Calculated properties

YAuZn [Pnma]
functional: HSE12s+SOC
calculated energy band gap: 0.00 eV

Ni5Ag4 [I4/mmm]
functional: GGA-PBEsol
calculated energy band gap: 0.00 eV

NaCl3 [R-3m]
functional: HSE
calculated energy band gap: 3.56 eV

Pb5CdSe3Te3 [P3m1]
functional: B3LYP
calculated energy band gap: 1.41 eV

Au2InSn [P4/mmm], on the lattice of Au2AgSn
functional: HSE
calculated energy band gap: 0.00 eV

H4CuO2Cl2 [Pmna], at 5 GPa
functional: HSE06+D3(BJ)
calculated energy band gap: 3.22 eV

HfZrTiSe6 [Cm], +1% uniaxial strain along [100]
functional: HSE06+D3
calculated energy band gap: 0.73 eV

Hf4NbWSe6Te6 [P1]
functional: r2SCAN+rVV10
calculated energy band gap: 0.00 eV

ScGa2InN4 [Pmm2]
functional: HSE
calculated energy band gap: 2.42 eV

La3AuN3 [P4/mmm], +1.5% uniaxial strain along [100]
functional: HSE
calculated energy band gap: 0.00 eV

NiAgCuAl [Pmmm], +3% biaxial strain in the (001) plane
functional: HSE
calculated energy band gap: 0.00 eV

MgCdPb2O4 [Pmm2], on the lattice of MgCdSn2O4
functional: sX-LDA
calculated energy band gap: 1.30 eV

C6H8Cl2N2Ni [P2/c], at 3 GPa
functional: r²SCAN
calculated energy band gap: 1.11 eV

AgAu5Sn4Sb4 [P-1], at 2 GPa
functional: GGA-PBEsol
calculated energy band gap: 0.00 eV

carbon diselenide [P4_2/mnm], +2.25% shear strain between [110] and [001]
functional: LAK
calculated energy band gap: 2.64 eV

fluorite-type AuIn2, +5.4% shear strain between [001] and [110]
functional: HSE
calculated energy band gap: 0.00 eV
experimental value: unstrained AuIn2 (Fm-3m): band gap = 0 eV (a metal, no gap)

TePCl [P3m1]
functional: PBEsol+D3
calculated energy band gap: 1.08 eV

Sr2MgH6 [P-3m1]
functional: HSE
calculated energy band gap: 3.70 eV

VWFe2Co8 [P-4m2]
functional: r²SCAN
remark: doubtful
calculated energy band gap: 0.00 eV

TiTaMn4 [F-43m]
functional: rev-vdW-DF2
calculated energy band gap: 0.00 eV

K2AgAuS2 [Ama2]
functional: HSE
calculated energy band gap: 0.70 eV

krypton [Im-3m], at 4 GPa
functional: MGGAC
calculated energy band gap: 9.58 eV
experimental value: Kr (solid, Fm-3m) at ambient pressure: band gap = 11.7 eV

TiNi4Au [F-43m], at 2.5 GPa
functional: OFR2
calculated energy band gap: 0.00 eV

HfTa [Pm-3m], -1.5% biaxial strain in the (001) plane
functional: GGA-PBEsol
calculated energy band gap: 0.00 eV

HfCr2AlC2 [P6_3/mmc]
functional: AM05
calculated energy band gap: 0.00 eV

Sc2O [I4_1/amd]
functional: HSE
calculated energy band gap: 0.00 eV

Pt5AlGe [P4/mmm], on the lattice of Pt5InGe
functional: LDA
calculated energy band gap: 0.00 eV

LaTeSe2O [P4/nmm], +2.25% biaxial strain in the (001) plane
functional: HSE
calculated energy band gap: 0.00 eV

LuInCu2Te4 [P2/m]
functional: TASK
calculated energy band gap: 0.49 eV

Sn2SeTe [Pmn21], on the lattice of Ge2SeTe
functional: MGGAC
calculated energy band gap: 0.00 eV

NaHO [P4/nmm]
functional: HSE06+D3
calculated energy band gap: 5.17 eV

NiBiF5 [C2/c], spins parallel
functional: GGA-PBEsol
calculated energy band gap: 0.94 eV